{"formula": "ZrTi3Si4", "sg": "Pm", "case": "+1% biaxial strain in the (001) plane", "xc": "LDA", "calculated band gap [eV]": 0.0}
{"formula": "YAlN2", "sg": "C2/m", "xc": "PBEsol", "atomic volume [Å³ per atom]": 14}
{"formula": "Ca3GdRh20Sb6", "sg": "R3m", "xc": "PBE+U", "net magnetization [μB/atom]": 0.2}
{"formula": "PbHfS3", "sg": "Pnma", "case": "-0.5% uniaxial strain parallel to [010]", "xc": "PBE", "lattice parameter a [Å]": 9.333, "lattice constant b [Å]": 3.769, "unit-cell parameter c [Å]": 14.19, "mass per unit volume [g/cm3]": 6.411, "mean nearest-neighbour (NN) spacing [Å]": 2.580, "min. S–1NN distance [Å]": 2.516, "experimental value": "PbHfS3 (Pnma): a = 8.988, b = 3.739, c = 13.924 Å (diffraction, on the paper's own axes); unstrained PbHfS3 (orthorhombic, Pnma): density = 6.84 g/cm³ (X-ray density)"}
{"formula": "wurtzite AlSb", "case": "-2.25% (10-10) biaxial strain", "xc": "WC", "remark": "without LO-TO splitting", "highest phonon wavenumber at q = 0 (without LO–TO splitting) [1/cm]": 335, "experimental value": "unstrained AlSb (F-43m): highest zone-centre phonon = 319 cm⁻¹ (infrared reststrahlen reflectivity)"}
{"formula": "Li2PdIn", "sg": "F-43m", "xc": "PBEsol", "DOS at the Fermi level [states/eV per atom]": 0.384, "mean carrier speed at the Fermi energy [10⁵ m/s]": 8.674}
{"formula": "wurtzite InSb", "sg": "P63mc", "case": "+1% biaxial strain in the (11-20) plane", "xc": "LDA", "remark": "without LO-TO splitting", "highest phonon wavenumber at q = 0 (without LO–TO splitting) [1/cm]": 180, "experimental value": "unstrained InSb (zinc blende, F-43m): highest zone-centre phonon = 180 cm⁻¹ (Raman spectroscopy)"}
{"formula": "ReSTe", "sg": "P63mc", "xc": "LDA", "remark": "without LO-TO splitting", "highest phonon wavenumber at q = 0 (without LO–TO splitting) [1/cm]": 387}
{"formula": "FeCoB2", "sg": "P21/m", "case": "+2.4% biaxial strain in the (010) plane", "xc": "PET-OMat-S (machine-learned potential)", "atomic volume [Å³ per atom]": 8}
{"formula": "PdPtSi", "sg": "P-62m", "xc": "PBEsol", "atomic volume [Å³ per atom]": 14}
{"formula": "AlNbO4", "sg": "P21/c", "xc": "MACE-MPA-0 (machine-learned potential)", "compression modulus [GPa]": 250}
{"formula": "ZrCd2", "sg": "I4/mmm", "case": "+3% (001) biaxial strain", "xc": "PBE", "wavenumber of the lowest-lying optical phonon at the Brillouin zone centre (negative if imaginary) [1/cm]": 88.68}
{"formula": "In4AlPAs4", "sg": "I4mm", "xc": "PET-OMAD-S (machine-learned potential)", "atomic volume [Å³ per atom]": 21}
{"formula": "Sc2GaAlO6", "sg": "P-6m2", "xc": "LDA", "remark": "without LO-TO splitting", "highest phonon wavenumber at q = 0 (without LO–TO splitting) [1/cm]": 764}
{"formula": "PbAl2ZrO6", "sg": "I-42m", "case": "pressurized to 10 GPa", "xc": "r2SCAN", "volumetric change [%]": -4.368}
{"formula": "Y6TeO12", "sg": "R-3", "xc": "PBE", "mass per unit volume [g/cm3]": 5.383, "mean nearest-neighbour (NN) spacing [Å]": 2.120, "lattice parameter a [Å]": 9.847, "unit-cell parameter c [Å]": 9.400}
{"formula": "InGaPSb", "sg": "R3m", "case": "pressurized to 3 GPa", "xc": "r2SCAN", "atomic volume [Å³ per atom]": 26}
{"formula": "Zn2ZrTiO6", "sg": "C2/m", "xc": "PBE", "atomic volume [Å³ per atom]": 13}
{"formula": "Ti4Ru5Ni", "sg": "P4/mmm", "case": "-1.5% (110) biaxial strain", "xc": "PBEsol", "strain along the (110) plane normal [%]": 1.219}
{"formula": "InAlPSb", "sg": "Pmm2", "case": "-3% uniaxial strain parallel to [001]", "xc": "HSE06@PBE", "calculated smallest valence-to-conduction band gap at the same k-point [eV]": 0.953}
{"formula": "LaTaO4", "sg": "P-4m2", "case": "pressurized to 4 GPa", "xc": "PBE", "atomic volume [Å³ per atom]": 12, "experimental value": "LaTaO4 (Cmc21) at ambient pressure: volume = 13.63 Å³/atom (diffraction)"}
{"formula": "AlB2-type MgB2", "xc": "r2SCAN", "θD^el [K]": 1104, "experimental value": "Debye temperature = 1050 K (calorimetric, specific heat)"}
{"formula": "KGaF4", "sg": "I-4m2", "xc": "PET-MAD-S 1.6 (machine-learned potential)", "remark": "without LO-TO splitting", "highest phonon wavenumber at q = 0 (without LO–TO splitting) [1/cm]": 626}
{"formula": "TiNiCuAl", "sg": "P4mm", "xc": "EAM (force field)", "remark": "doubtful: it relaxed to a cell whose proportions differ from the given one's by over 8%", "compression modulus [GPa]": 83}